{"compound": "cubic strontium titanium oxide", "space_group": "Pm-3m, No. 221", "system": "biaxial ε∥ = +3%, (001) plane", "method": "DFT (PBE)", "mean electronic relative permittivity": 6.298, "lab value": "unstrained SrTiO3 (perovskite, Pm-3m): electronic permittivity 5.2"}
{"compound": "lithium nitrate", "space_group": "R-3c, No. 167", "method": "DFT-LDA", "mean electronic relative permittivity": 2.652, "long-wavelength refractive index (mean over directions)": 1.629, "birefringence (extraordinary less ordinary index)": -0.275, "lab value": "refractive index 1.435 (at 589 nm, along c)"}
{"compound": "layered LiCoO2", "space_group": "R-3m", "method": "DFT (PBEsol)", "remark": "doubtful", "mean electronic relative permittivity": 8.864, "long-wavelength refractive index (mean over directions)": 2.977}
{"compound": "InAl5As6", "space_group": "P3m1, No. 156", "method": "DFT (PBEsol)", "remark": "doubtful", "mean electronic relative permittivity": 10.33, "long-wavelength refractive index (mean over directions)": 3.214}
{"compound": "BaCaFeH6", "space_group": "F-43m, No. 216", "method": "DFT (PBEsol)", "remark": "doubtful", "mean electronic relative permittivity": 5.072}
{"compound": "GaAl2AsSb2", "space_group": "Cm, No. 8", "method": "DFT (PBEsol)", "remark": "doubtful", "mean electronic relative permittivity": 12.87, "long-wavelength refractive index (mean over directions)": 3.588}
{"compound": "CaMgAsI", "space_group": "Pmm2, No. 25", "system": "biaxial ε∥ = +3%, (001) plane", "method": "DFT (PBEsol)", "remark": "doubtful", "mean electronic relative permittivity": 5.512, "long-wavelength refractive index (mean over directions)": 2.348}
{"compound": "tin(IV) oxide", "space_group": "P3_121, No. 152", "method": "r2SCAN+D3(BJ)-ATM", "mean electronic relative permittivity": 3.902, "long-wavelength refractive index (mean over directions)": 1.976, "lab value": "SnO2 (P42/mnm): refractive index 1.997 (at 589 nm); SnO2 (rutile, P42/mnm): electronic permittivity 4"}
{"compound": "NaOH", "space_group": "P21/m", "method": "DFT-LDA", "mean electronic relative permittivity": 2.501, "long-wavelength refractive index (mean over directions)": 1.581, "lab value": "NaOH (orthorhombic, Cmcm): refractive index 1.472 (at 589 nm, greatest principal value)"}
{"compound": "Mg3CdZn2Se6", "space_group": "P3m1", "system": "+3.38% shear strain between [1-100] and [0001]", "method": "DFT (PBE)", "remark": "doubtful", "mean electronic relative permittivity": 5.956, "long-wavelength refractive index (mean over directions)": 2.441}
{"compound": "RbTlSnF6", "space_group": "P3m1", "method": "DFT (PBE)", "mean electronic relative permittivity": 2.451, "long-wavelength refractive index (mean over directions)": 1.566, "birefringence (extraordinary less ordinary index)": -0.029}
{"compound": "MgScGaSnN4", "space_group": "Pm, No. 6", "method": "r2SCAN meta-GGA", "mean electronic relative permittivity": 5.757}
{"compound": "w-boron nitride", "method": "DFT (PBE)", "mean electronic relative permittivity": 4.543, "long-wavelength refractive index (mean over directions)": 2.131, "birefringence (extraordinary less ordinary index)": 0.037, "lab value": "BN (cubic, F-43m): electronic permittivity 4.5 (300 K); BN (hexagonal layered (hBN), P63/mmc): size of the birefringence 0.9 (single crystal, at 250 nm, optically negative, imaging spectroscopic ellipsometry); BN (zincblende, F-43m): refractive index 2.1 (300 K)"}
{"compound": "wurtzite aluminium antimonide", "method": "DFT (PBEsol)", "remark": "doubtful", "mean electronic relative permittivity": 11.73, "long-wavelength refractive index (mean over directions)": 3.426, "lab value": "AlSb (F-43m): electronic permittivity 10.24; AlSb (zincblende, F-43m): refractive index 3.4 (at 785 nm)"}
{"compound": "thortveitite-type cadmium diarsenate", "space_group": "C2/m, No. 12", "method": "DFT (PBEsol)", "mean electronic relative permittivity": 3.873, "long-wavelength refractive index (mean over directions)": 1.968}
{"compound": "potassium tantalum oxide", "space_group": "Pm-3m, No. 221", "method": "DFT (PBEsol)", "mean electronic relative permittivity": 5.459, "long-wavelength refractive index (mean over directions)": 2.336, "birefringence (extraordinary less ordinary index)": 0.000, "lab value": "electronic permittivity 4.592, refractive index 2.229 (single crystal, at 633 nm)"}
{"compound": "zincblende gallium mononitride", "space_group": "F-43m, No. 216", "method": "DFT (PBEsol)", "mean electronic relative permittivity": 6.026, "long-wavelength refractive index (mean over directions)": 2.455, "birefringence (extraordinary less ordinary index)": 0.000, "lab value": "electronic permittivity 5.35 (zinc blende, single crystal, 300 K), refractive index 2.312 (cubic, extrapolated to infinite wavelength)"}
{"compound": "hafnium dioxide", "space_group": "P4_2/nmc, No. 137", "method": "DFT (PBEsol)", "mean electronic relative permittivity": 4.989, "long-wavelength refractive index (mean over directions)": 2.233, "birefringence (extraordinary less ordinary index)": -0.115, "lab value": "HfO2 (phase not stated): electronic permittivity 4 (from refractive index squared), refractive index 2.08 (at 600 nm, 298 K)"}
{"compound": "Mg2CdZnO4", "space_group": "P3m1, No. 156", "system": "biaxial ε∥ = +1.2%, (11-20) plane", "method": "DFT (PBE)", "remark": "doubtful", "mean electronic relative permittivity": 4.407, "long-wavelength refractive index (mean over directions)": 2.099}
{"compound": "periclase (magnesium monoxide)", "system": "biaxial ε∥ = +2.4%, (111) plane", "method": "DFT (PBE)", "mean electronic relative permittivity": 3.224, "long-wavelength refractive index (mean over directions)": 1.795, "birefringence (extraordinary less ordinary index)": -0.014, "lab value": "unstrained MgO (Fm-3m): electronic permittivity 2.95 (table mostly at 300 K), refractive index 1.736 (mean index)"}
{"compound": "gallium monophosphide", "space_group": "R-3m, No. 166", "system": "+1% biaxial strain in (11-20), no Poisson relaxation", "method": "DFT (PBEsol)", "remark": "doubtful", "mean electronic relative permittivity": 12.85, "long-wavelength refractive index (mean over directions)": 3.585, "lab value": "unstrained GaP (F-43m): electronic permittivity 9.1 (300 K); unstrained GaP (zincblende, F-43m): refractive index 3.45 (298 K)"}
{"compound": "corundum-type indium sesquioxide", "space_group": "R-3c, No. 167", "system": "biaxial ε∥ = -1%, (0001) plane", "method": "DFT (PBE)", "remark": "doubtful", "mean electronic relative permittivity": 5.136, "long-wavelength refractive index (mean over directions)": 2.266, "lab value": "unstrained In2O3 (Ia-3): electronic permittivity 4.5, refractive index 1.95 (at 1250 nm)"}
{"compound": "CdMgTe2", "space_group": "P3m1, No. 156", "system": "biaxial ε∥ = +0.8%, (0001) plane", "method": "DFT (PBEsol)", "remark": "doubtful", "mean electronic relative permittivity": 6.952, "long-wavelength refractive index (mean over directions)": 2.637}
{"compound": "zinc-blende BP", "space_group": "F-43m", "method": "PBE+D4", "mean electronic relative permittivity": 9.191, "long-wavelength refractive index (mean over directions)": 3.032, "birefringence (extraordinary less ordinary index)": 0.000, "lab value": "electronic permittivity 8.2 (zinc-blende), refractive index 3.26 (at 514.5 nm, 298 K, Brewster angle)"}
{"compound": "macedonite (lead titanium oxide)", "system": "biaxial ε∥ = +2.4%, (001) plane", "method": "DFT (PBEsol)", "mean electronic relative permittivity": 7.568, "long-wavelength refractive index (mean over directions)": 2.751, "lab value": "unstrained PbTiO3 (P4mm): electronic permittivity 7 (300 K); unstrained PbTiO3 (tetragonal, P4mm): refractive index 2.75 (at 589 nm)"}
{"compound": "InAlN2", "space_group": "P3m1, No. 156", "method": "DFT (PBEsol)", "remark": "doubtful", "mean electronic relative permittivity": 6.358}
{"compound": "willemite-II trisilicon tetranitride", "system": "+3% biaxial strain in (111), no Poisson relaxation", "method": "r2SCAN meta-GGA", "mean electronic relative permittivity": 4.543, "lab value": "unstrained Si3N4 (amorphous): electronic permittivity 4.2"}
{"compound": "rocksalt magnesium monosulfide", "space_group": "Fm-3m, No. 225", "method": "r2SCAN+D3(BJ)-ATM", "mean electronic relative permittivity": 4.904, "long-wavelength refractive index (mean over directions)": 2.215, "birefringence (extraordinary less ordinary index)": 0.000, "lab value": "electronic permittivity 5.1 (rock salt), refractive index 2.271 (at 589 nm, 298 K)"}
{"compound": "GeSiO4", "space_group": "F-43m, No. 216", "method": "DFT (PBEsol)", "mean electronic relative permittivity": 2.195, "long-wavelength refractive index (mean over directions)": 1.481, "birefringence (extraordinary less ordinary index)": 0.000}
{"compound": "rutile germanium oxide", "space_group": "P4_2/mnm, No. 136", "method": "DFT (PBE)", "remark": "doubtful", "mean electronic relative permittivity": 4.562, "long-wavelength refractive index (mean over directions)": 2.136, "lab value": "electronic permittivity 4.4 (along c), refractive index 2.016 (crystalline, 6-coordinated Ge, at 589 nm, mean over crystal directions if anisotropic)"}
{"compound": "Rb2FBr", "space_group": "P4/mbm, No. 127", "method": "DFT (PBE)", "mean electronic relative permittivity": 2.398}
{"compound": "wurtzite cadmium(II) sulfide", "system": "biaxial ε∥ = +0.8%, (0001) plane", "method": "DFT (PBE)", "remark": "doubtful", "mean electronic relative permittivity": 6.133, "long-wavelength refractive index (mean over directions)": 2.477, "lab value": "unstrained CdS (P63mc): electronic permittivity 5.25 (average over crystal directions); unstrained CdS (greenockite, P63mc): refractive index 2.506 (at 589 nm, anisotropic crystal)"}